Calculated properties

Within GGA-PBEsol, As₄GeS₈ (space group #216) is found to have a cell volume per atom of 21.9 Å³/atom.
TaNbFe₄Pt₂ (space group #123) (FM spin arrangement) was studied in r²SCAN, where its cell volume per atom equals 13.8 Å³/atom.
C₄Cl₄S₃ (space group #2) (P = 2 GPa) was studied in r2SCAN+D3(BJ), where its cell volume per atom equals 18.4 Å³/atom. Experiment gives C4Cl4S3 (P-1) at ambient pressure a volume of 21.18 Å³/atom (180 K, diffraction).
Within SevenNet-l3i5 (machine-learned potential), Heusler MnPd₂In ((001) biaxial strain, ε = +3%) is found to have a cell volume per atom of 16.5 Å³/atom.